First-principles data

Formula, Symmetry, Functional, Volume [A^3/atom], observed
O6PbRa2Te, Fm-3m, DFT (PBEsol), 16.5, -
CdPbSe4Zn2, I-4, DFT (r2SCAN), 27.8, -
Ca2Ga2SrZn2, R-3m, DFT (r2SCAN), 25.6, -
C8HfMo2TaZr4, C2/m, DFT (r2SCAN), 11.9, -
AgCaLaSe3, P21/m, hybrid DFT (HSE06), 27.2, -
ordered Y2HfAs0.5P2.5, C2/m, BEEF-vdW, 21.2, -
Hf3InTi, Cmcm, DFT (PBEsol), 20.4, -
Ce5CoLaSn2, Amm2, DFT (PBEsol), 25.2, -
PdPt2Sb2, R-3m, DFT (PBEsol), 19.5, -
ordered Ba0.5Sr0.5Zr0.5Ti0.5O3, F-43m, SevenNet-0+D3(BJ) (machine-learned potential), 13.6, -
Fe2MoNbTi2, C2/m, DFT (PBEsol), 14.5, -
Ag3Hg2In3Se6Te2, P1, DFT (r2SCAN), 29.8, -
Ba4SrPbCa2Se6S2, P1, hybrid DFT (HSE06), 31.4, -
V12MoWMn2, I4/mmm, DFT (PBEsol), 12.8, -
Fe3Mg4Nb4Ni4Ru, P-43m, DFT (r2SCAN), 13.9, -
Fe8Pt6CoPd, P-1, EAM (force field), 12.6, -
Ag2AuCu4In2, C2/m, hybrid DFT (HSE06), 16.0, -
CuPtZn3, C2/c, DFT (PBEsol), 13.3, -
CsF6I, R-3, PET-MAD-S 1.6 (machine-learned potential), 18.8, -
ε-NTi2, P42/mnm, DFT (PBEsol), 12.0, volume 12.37 Å³/atom (diffraction)
As4O2S3Se, Cm, SevenNet-0+D3(BJ) (machine-learned potential), 19.6, -
SrZn2F6, C2/m, hybrid DFT (HSE06), 14.9, -
Ag3SbSe3Te, R3m, MACE-MPA-0 (machine-learned potential), 34.0, -
CoPtF6, R-3, DFT (PBEsol), 12.4, volume 12.46 Å³/atom (diffraction)